Q: What does DFT-PBE give for PtPdNi2Ge4 [Pm, no. 6] (+2% (001) biaxial strain, out-of-plane dimension fixed)?
A: The electronic density of states near the Fermi level (within about 0.2 eV) is 0.324 states/eV per atom, the elastic strain energy is 10.90 meV per atom and the half-trace of the in-plane stress tensor (compression negative) is 5.313 GPa.

Q: What does HSE03 give for rhombohedral bismuth ferrite (uniaxial strain ∥ [0001]: +1%) (remark: not the ground state)?
A: The magnetic moment is 1.00 μB/atom.
In the lab, BiFeO3 (perovskite) shows a saturation moment per atom of 0.01 μB (in a saturating field, 5 K, weak ferromagnetism of canted antiferromagnet, epitaxial film, SQUID magnetometry).

Task: estimate the PBE+D3(BJ) result for VMoS2Se2 [P3m1, no. 156] (remark: doubtful: the average over energy may be far from the value at the Fermi level itself, and can even change the other way).
Answer: electronic density of states near the Fermi level (within about 0.2 eV) 0.287 states/eV per atom

Task: estimate the PET-MAD-S 1.6 (machine-learned potential) result for η2-AlCu (+2.4% (100) biaxial strain, out-of-plane dimension fixed).
Answer: elastic strain energy 12.98 meV per atom and half-trace of the in-plane stress tensor (compression negative) 6.056 GPa

Task: estimate the DFT-PBE result for sodium cobalt oxide [C2/m, no. 12].
Answer: density ρ 4.472 g/cc, average nearest-neighbor distance 2.003 angstrom, unit-cell edge length a 5.667 angstrom, lattice parameter b 2.842 angstrom, c 5.739 angstrom and β (conventional cell) 113.8 degrees

Q: What does DFT (LDA) give for Cd2SnGeO6 [R3, no. 146] ((0001)-plane biaxial strain: +2.4%) (remark: doubtful)?
A: The hole effective mass (harmonic mean over directions) is 2.733 m_e.

Q: What does PET-OMat-S (machine-learned potential) give for Ni2Cu3Al [Pm] (+1.2% biaxial strain in the (001) plane)?
A: The atomic volume is 12.0 Å³ per atom.

Task: estimate the optB88-vdW result for La2LuAlO6 [C2/m] (-3.6% uniaxial strain along [010]) (remark: doubtful).
Answer: hole effective mass (harmonic mean over directions) 1.279 m_e

Task: estimate the DFT-PBEsol result for manganese selenide [P6_3/mmc, no. 194].
Answer: magnetic moment 0.00 μB/atom

Q: What does DFT-PBEsol give for YMnSe3 [P6_3/mmc, no. 194]?
A: The magnetic moment is 0.80 μB/atom.

Q: What does DFT-PBE give for an isolated sheet of cadmium chloride (remark: without LO-TO splitting)?
A: The highest optical phonon frequency at Γ is 230 cm⁻¹.

Task: estimate the DFT-PBEsol result for KTiPBr2 [P-6m2, no. 187].
Answer: elastic tensor component C33 79.31 GPa, elastic tensor component C44 20.78 GPa and isotropic Poisson ratio (VRH) 0.404

Task: estimate the revPBE result for Hf3W2N5 [R-3m, no. 166].
Answer: calculated energy gap 0.00 eV

Q: What does PET-OMat-S (machine-learned potential) give for KEuPt2As2 [P-3m1, no. 164] (remark: without LO-TO splitting)?
A: The highest optical phonon frequency at Γ is 211 cm⁻¹.

Q: What does r²SCAN+rVV10 give for CdSnO2 [P4mm, no. 99] (under 3 GPa pressure)?
A: The hole effective mass (harmonic mean over directions) is 0.640 m_e.

Q: What does MACE-MPA-0 (machine-learned potential) give for zirconium silicon sulfide [P4/nmm, no. 129]?
A: The G_VRH is 110.0 GPa, the modulus of elasticity (Hill average) is 263.1 GPa, the elastic tensor component C11 is 287.0 GPa, the elastic tensor component C12 is 112.7 GPa, the elastic tensor component C13 is 63.84 GPa and the elastic tensor component C33 is 254.2 GPa.

Q: What does DFT-PBEsol give for Hf2ZrTiO8 [R3m, no. 160]?
A: The hole effective mass (harmonic mean over directions) is 0.739 m_e.

Q: What does DFT-PBEsol give for L10 NiCu?
A: The Fermi-surface average of vF is 2.836 10⁵ m/s.

Q: What does TPSS give for a sheet of WMoS4 (-0.75% biaxial strain in its plane)?
A: The E_vac − E_CBM is 4.05 eV.

Task: estimate the AM05 result for Sr2ZrFeO6 [Fm-3m].
Answer: electronic density of states near the Fermi level (within about 0.2 eV) 0.366 states/eV per atom, spin polarization ratio near the Fermi energy -99.98 % and largest single-site spin moment (m_max) 1.595 Bohr magnetons

Q: What does DFT-PBEsol give for SnSi5 [Imm2] (remark: without LO-TO splitting)?
A: The highest optical phonon frequency at Γ is 497 cm⁻¹.

Q: What does CHGNet 0.3.0 (machine-learned potential) give for barium iridate [Pm-3m, no. 221]?
A: The G_VRH is 37.08 GPa, the modulus of elasticity (Hill average) is 103.7 GPa, the elastic tensor component C11 is 204.1 GPa, the elastic tensor component C12 is 152.5 GPa, the elastic tensor component C44 is 47.26 GPa and the isotropic Poisson ratio (VRH) is 0.398.

Task: estimate the DFT-PBE result for MnRu15Al4 [P4/mmm].
Answer: unit-cell edge length a 3.802 angstrom and c 19.17 angstrom

Q: What does DFT-PBE give for Ag2AuIn [Fm-3m]?
A: The frequency of the lowest Γ-point optical mode (negative values denote imaginary frequencies) is 82.12 cm⁻¹.

Q: What does PBE+D3(BJ) give for NbMo2ReS8 [P-6m2, no. 187]?
A: The unit-cell edge length a is 3.203 angstrom, the c is 23.73 angstrom, the density ρ is 5.732 g/cc, the average nearest-neighbor distance is 2.413 angstrom, the minimum first-shell distance around S is 2.386 angstrom and the maximum distance from S to its first-shell neighbors is 2.444 angstrom.

Task: estimate the GFN1-xTB (tight binding) result for alpha-silicon nitride ((0001)-plane biaxial strain: +1.2%).
Answer: atomic volume 11.6 Å³ per atom
Experimentally, unstrained Si3N4 (P31c) has a volume of 10.49 Å³/atom (diffraction).

Q: What does DFT-r2SCAN give for GeSiO4 [F-43m] (remark: doubtful)?
A: The hole effective mass (harmonic mean over directions) is 1.721 m_e.

Task: estimate the DFT-PBEsol result for ordered Mg0.5Zn0.5Se [Cm, no. 8] ((100)-plane biaxial strain: -1.6%).
Answer: hole effective mass (harmonic mean over directions) 0.381 m_e, elastic strain energy 3.374 meV per atom and half-trace of the in-plane stress tensor (compression negative) -1.347 GPa

Task: estimate the DFT-PBEsol result for In5GaP3As3 [Cm].
Answer: unit-cell edge length a 13.87 angstrom, lattice parameter b 4.177 angstrom, c 11.84 angstrom, density ρ 5.150 g/cc, average nearest-neighbor distance 2.516 angstrom and β (conventional cell) 115.3 degrees

Q: What does DFT-PBEsol give for SrCaZrMoO6 [Pmmm, no. 47] (with the lattice vectors of SrCaZrMnO6)?
A: The calculated energy gap is 0.00 eV.

Q: What does PET-OMAD-S (machine-learned potential) give for HfZr2WC4 [Cm, no. 8]?
A: The G_VRH is 163.8 GPa and the modulus of elasticity (Hill average) is 403.5 GPa.

Q: What does DFT-r2SCAN give for ordered Mg0.5Zn0.5O [Cm, no. 8]?
A: The me* is 0.29 m_e.